Computed values

Within revPBE+D3, villiaumite (sodium fluoride) is found to have an elastic stiffness c33 of 104 GPa, an elastic stiffness c44 of 25.3 GPa and an elastic stiffness c66 of 25.3 GPa. Measurements on NaF (Fm-3m) find a C44 of 28.99 GPa (NaCl structure, single crystal, 4.2 K, adiabatic).

Within r2SCAN0, tetraberyllium boride (Be4B) (space group P4/nmm, no. 129) is found to have a ΔHf of -0.01 eV atom⁻¹. When Be4B (P4/nmm) is measured, the formation enthalpy is -18.8 kcal/mol (298 K).

Within r2SCAN0, zinc-blende gallium nitride is found to have a volume per atom of 11.2 Å³ per atom. Experimentally, GaN (P63mc) has a volume of 11.52 Å³/atom (diffraction).

L12 Pd3Sn (space group Pm-3m) was studied in DFT-PBEsol, where its ΔHf equals -0.54 eV atom⁻¹.

Within BLYP, In2Ag2GeSe6 (space group Cc, no. 9) is found to have a lattice constant a of 13.411 Å, a unit-cell edge length b of 7.892 Å, a c of 13.403 Å and an angle β between lattice vectors a and c of 108.97 deg. When it is measured, a = 12.692, b = 7.492, c = 12.644 Å (on the paper's own axes).

cubic zirconium carbide was studied in revTPSS, where its elastic stiffness c33 equals 492 GPa, its elastic stiffness c44 equals 153 GPa and its elastic stiffness c66 equals 153 GPa. Experimentally, ZrC (Fm-3m) has a C44 of 159 GPa (rock salt, single crystal).

cubic cadmium telluride was studied in B3LYP, where its lattice constant a equals 6.681 Å. Experiment gives CdTe (F-43m) a = 6.477 Å.

sillenite TiBi12O20 was studied in rev-vdW-DF2, where its bulk modulus K equals 59 GPa.